DFT results

When cristobalite-type GeO2 (P41212, No. 92) is calculated with MACE-MPA-0 (machine-learned potential), the volume is 16.1 Å³/atom. Experiment gives GeO2 (P42/mnm) a volume of 9.21 Å³/atom (diffraction).

When LuScMn2Ru2Si4 (C222, No. 21) is calculated with DFT (r2SCAN), the volume is 15.6 Å³/atom.

When Zr2WSi2 (zirconium tungsten silicide) (P4/mbm, No. 127) is calculated with DFT (r2SCAN), the volume is 17.0 Å³/atom.

When ordered Cs0.5Rb0.5Mg0.5Cd0.5Sb (Pmm2, No. 25) (1 + 1 superlattice) is calculated with hybrid DFT (HSE06), the volume is 35.9 Å³/atom.

We ran DFT-PBEsol on Ta8MnFeP2 (P4/m) (2 + 2 superlattice) and found that its volume is 15.5 Å³/atom.

When BaSrO4 (P-1) (2 + 2 superlattice) is calculated with DFT-PBEsol (remark: doubtful: two programs disagree under PBEsol), the volume is 15.2 Å³/atom.

We ran rev-vdW-DF2 on ordered Hf0.5Ti0.5Br1.5Cl1.5 (P-31m, No. 162) (2 + 2 superlattice) (remark: doubtful) and found that its volume is 27.2 Å³/atom.

When BaPdRuGe2 (I-4m2) is calculated with DFT-PBEsol, the volume is 20.7 Å³/atom.

We ran hybrid DFT (HSE06) on Rb2Al2BiAsH2 (Pm) (1 + 1 superlattice) and found that its volume is 26.2 Å³/atom.

We ran DFT (r2SCAN) on SrCaPd2Ga intermetallic (C2, No. 5) (1 + 1 superlattice) and found that its volume is 23.0 Å³/atom.

We ran DFT-PBEsol on ordered ScAs0.5Sb0.5 (R-3m, No. 166) and found that its volume is 22.1 Å³/atom.

We ran hybrid DFT (HSE06) on Zr2Si (zirconium silicide) (P4/nmm, No. 129) and found that its volume is 19.5 Å³/atom. When Zr2Si (I4/mcm) is measured, the volume is 19.29 Å³/atom (diffraction).